crystal, space group, case, theory, remark, result, experiment
rhombohedral Bi3AlS6, R3m, on the lattice of Bi3AlSe6, r2SCAN+D3(BJ), -, mean distance to the closest neighbouring atom 2.705 Å; S-site bond distance averaged over the first neighbor shell 2.798 Å, -
tetragonal Cu2CdTiS4, I-42m, -, DFT (r2SCAN), -, V/N 20.1 A^3/atom, -
tetragonal In2SeBr6, I4/m, -, DFT-PBEsol, -, direction-averaged optical dielectric constant 7.216; polarization-averaged long-wavelength refractive index 2.686, -
cubic ordered Mg0.25Zn0.75Te, P-43m, "+3% biaxial strain in the (110) plane, other dimensions held", DFT-PBEsol, -, softest optical mode frequency at q = 0 (negative if unstable) 55.91 1/cm, -
Hf5Ni, P4/mmm, on the lattice of Hf5Pd, DFT (r2SCAN), -, mean distance to the closest neighbouring atom 2.974 Å; average nearest-neighbor distance at the 12-coordinate Ni site 2.916 Å, -
monoclinic LuNbS4, C2/c, -, SevenNet-l3i5+D3(BJ) (machine-learned potential), -, enthalpy of formation -1.39 eV atom⁻¹, -
hexagonal MgZn6In, P-6m2, -, DFT-PBEsol, -, softest optical mode frequency at q = 0 (negative if unstable) 32.45 1/cm, -
Ga5P3As2, Imm2, -, GFN1-xTB (tight binding), -, bulk elastic modulus 64 GPa, -
hexagonal Pd5In, P-6m2, on the lattice of Ag5In, hybrid DFT (HSE06), -, calculated band gap 0.00 eV, -
trigonal CoPdAg2In, P3m1, +2.4% biaxial strain in the (0001) plane, PBEsol+SOC, -, net magnetization 0.39 μB/atom, -
orthorhombic Al2Ir, Pmmm, -, BEEF-vdW, -, D(E) averaged from about 0.2 eV below to about 0.2 eV above EF 0.330 states/eV per atom, -
HfGe, P21/m, -, hybrid DFT (HSE06), -, calculated band gap 0.00 eV, "HfGe (Pnma): band gap 0 eV (metallic, no gap)"
cubic Cd3Nd, Fm-3m, -, DFT (r2SCAN), not the ground state, D(E) averaged from about 0.4 eV below to about 0.4 eV above EF 1.284 states/eV per atom; DOS spin polarization near EF 72.23 %; maximum atom-resolved spin moment 3.505 Bohr magnetons, -
orthorhombic ZrPd2, Fddd, -, DFT (r2SCAN), -, electron-phonon coupling strength λ 0.167; electron mean free path λ (300 K) 17.09 nm, -
rhombohedral RbRhTe2, R-3m, on the lattice of KRhTe2, PBEsol0, -, calculated band gap 1.72 eV, -
AlB2-type YB2, P6/mmm, -, TM, -, enthalpy of formation -0.64 eV atom⁻¹, -
In4NP2As, R3m, -, GFN1-xTB (tight binding), -, V/N 24.4 A^3/atom, -
TaVSn2, Imm2, -, WC, doubtful: it includes the strain energy of another functional's geometry, enthalpy of mixing ΔH_mix from the P6/mmm end members VSn and TaSn 19.12 meV/atom, -
triclinic HgGaAlS3Se, P1, -, r2SCAN+D3(BJ), -, direction-averaged optical dielectric constant 6.020; polarization-averaged long-wavelength refractive index 2.454, -
orthorhombic Ti3Ru, Immm, -1% biaxial strain in the (001) plane, hybrid DFT (HSE06), -, calculated band gap 0.00 eV, -
ScInTe3, P21/m, -, DFT (r2SCAN), -, hole conductivity effective mass (directional harmonic mean) 0.356 m₀, -
rhombohedral ordered In0.6Al0.4As0.2Sb0.8, R3m, +1% biaxial strain in the (10-10) plane, DFT-PBEsol, -, unit-cell edge length a 4.433 Å; c-axis length 54.92 Å; ρ_calc 5.073 g cm⁻³; mean distance to the closest neighbouring atom 2.683 Å; min. Al–1NN distance 2.470 Å; maximum distance from Al to its first-shell neighbors 2.716 Å, -
tI16-B2CO, -, -, DFT (LDA), -, calculated band gap 2.87 eV, -
gray tin (Sn), -, -, DFT (r2SCAN), -, unit-cell edge length a 6.565 Å; ρ_calc 5.574 g cm⁻³; mean distance to the closest neighbouring atom 2.843 Å; average distance d_avg from Sn to the 4 nearest atoms 2.843 Å, "a = 6.49 Å (grey, 293 K), density 5770 kg/m³ (grey, 298 K)"